DFT results

When Hf2VC2 (R-3m) is calculated with r2SCAN+D3(BJ), the electronic density of states near the Fermi level (within about 0.2 eV) is 0.632 states/eV per atom.
When cubic LiK₂AlCl₆ (Fm3̄m, cubic) is calculated with SevenNet-0 (machine-learned potential), the lowest zone-center optical phonon frequency (negative if imaginary) is 32.99 cm^-1.
When monoclinic In₂SiGeO₇ (P2₁, monoclinic) is calculated with HSE06, the mass per unit volume is 5.396 g/cm^3, the average nearest-neighbor distance is 1.751 Å, the lattice parameter a is 4.834 Å, the lattice parameter b is 10.41 Å, the lattice parameter c is 5.451 Å and the β (conventional cell) is 96.91 degrees.
When tetragonal LaRuCoB₂ (I4̄m2, tetragonal) is calculated with PET-OMat-S (machine-learned potential), the formation energy is -0.47 eV/atom.
When cubic CoGaGe (F4̄3m, cubic) is calculated with SCAN, the V/N is 14.4 Å^3/atom.
We ran LDA on monoclinic Ca₂MgAsClI₂ (Pm, monoclinic) and found that its electron effective mass is 0.32 mₑ.
When monoclinic ordered Mg₀.₄Hg₀.₄Zn₀.₂S (Cm, monoclinic) is calculated with PBE0+SOC, the V/N is 23.2 Å^3/atom.
When orthorhombic In₇N₃As₃Sb (Imm2, orthorhombic) (under uniaxial strain of -0.8% in the [001] direction) is calculated with r2SCAN (remark: without LO-TO splitting), the highest phonon wavenumber at q = 0 (without LO–TO splitting) is 484 cm^-1.
When tetragonal tungsten(VI) oxytetrachloride (WOCl₄) (I4, tetragonal) (under biaxial strain of +1% in the (001) plane) is calculated with r2SCAN+rVV10 (remark: without LO-TO splitting), the highest phonon wavenumber at q = 0 (without LO–TO splitting) is 817 cm^-1.
We ran DD-r2SCANH on trigonal Sr₂CN₂F₂ (P3̄m1, trigonal) and found that its calculated VBM–CBM gap is 6.88 eV.
We ran MACE-MPA-0 (machine-learned potential) on tetragonal BiSO (I4/mmm, tetragonal) and found that its V/N is 19.0 Å^3/atom.
We ran optPBE-vdW on trigonal Zn₃Se₂Te (P3m1, trigonal) and found that its V/N is 25.9 Å^3/atom.
When ScGe2SbSe4S (Cm) is calculated with HSE06, the highest Γ-point phonon frequency of the simulation cell is 278.0 cm^-1.
When orthorhombic Hf₂MoSi₆ (C222, orthorhombic) is calculated with rMS-RPBEl, the formation energy is -0.45 eV/atom.
We ran optB88-vdW on tetragonal Cs₂TaOF₅ (I4mm, tetragonal) (remark: doubtful: it includes the strain energy of another functional's geometry) and found that its formation energy is -3.28 eV/atom.
When cubic HfFe₄Au (F4̄3m, cubic) is calculated with MACE-MPA-0 (machine-learned potential), the polycrystalline P-wave velocity is 4.852 km/s, the transverse elastic wave velocity in the polycrystal is 2.571 km/s and the θD from elastic constants is 355.8 K.
We ran HSE06 on CaCuRuGe2 (I-4m2) and found that its electronic density of states near the Fermi level (within about 0.2 eV) is 0.467 states/eV per atom.
We ran PBEsol on CuGePSe (R3m) and found that its V/N is 20.1 Å^3/atom.
We ran HSEsol on monoclinic BaSrPtI (P2₁/m, monoclinic) and found that its V/N is 34.1 Å^3/atom.
When monoclinic VTiCN (P2/m, monoclinic) is calculated with HISS, the electronic density of states near the Fermi level (within about 0.2 eV) is 0.305 states/eV per atom.
When Sr2N2Cl (C2/c) is calculated with r2SCAN (remark: without LO-TO splitting), the highest phonon wavenumber at q = 0 (without LO–TO splitting) is 1265 cm^-1.
When orthorhombic ordered Al₀.₇₅Ga₀.₂₅P₀.₅As₀.₅ (Amm2, orthorhombic) (under uniaxial strain of -1.6% in the [100] direction) is calculated with PBEsol (remark: doubtful), the static k value is 11.7.
When orthorhombic MgLa₂ (Cmcm, orthorhombic) (under biaxial strain of +0.5% in the (001) plane) is calculated with PBEsol, the lowest zone-center optical phonon frequency (negative if imaginary) is 23.93 cm^-1.
We ran HSE06 on rhombohedral ordered LiMg₀.₅Hg₀.₅N (R3m, rhombohedral) and found that its calculated minimum direct band gap is 0.346 eV.
When N (Immm) (at 4.5 GPa) is calculated with PBE0, the calculated VBM–CBM gap is 9.14 eV. In the lab, N2 (Pa-3) shows an optical gap of 8.5 eV (film, 6 K, VUV absorption).
We ran r2SCAN on orthorhombic Li₂GeSSe₂ (Imm2, orthorhombic) and found that its V/N is 22.3 Å^3/atom.
When Lu2Sc3AgSe8 (R3m) is calculated with HSE06, the lowest zone-center optical phonon frequency (negative if imaginary) is 52.73 cm^-1.
We ran r2SCAN on vanadium aluminum carbide MAX phase (P6₃/mmc, hexagonal) (ε_biax = -1.5% in the (101̄0) plane, all other strains zero) and found that its average nearest-neighbor distance is 2.165 Å, its minimum distance from V to its nearest neighbors is 1.994 Å and its first-shell V bond distance (max.) is 2.005 Å.
When CsNaSe (P4/nmm) is calculated with HSE06, the calculated minimum direct band gap is 3.122 eV.
We ran r2SCAN on rhombohedral Pt₄SiP (R3̄m, rhombohedral) and found that its formation energy is -0.50 eV/atom.
When trigonal BaHfSb₂O₈ (P3̄m1, trigonal) is calculated with PBEsol+D3(BJ), the formation energy is -2.06 eV/atom.
When Ba2ZrPbO6 (Fm-3m) is calculated with r2SCAN+rVV10, the calculated VBM–CBM gap is 2.90 eV.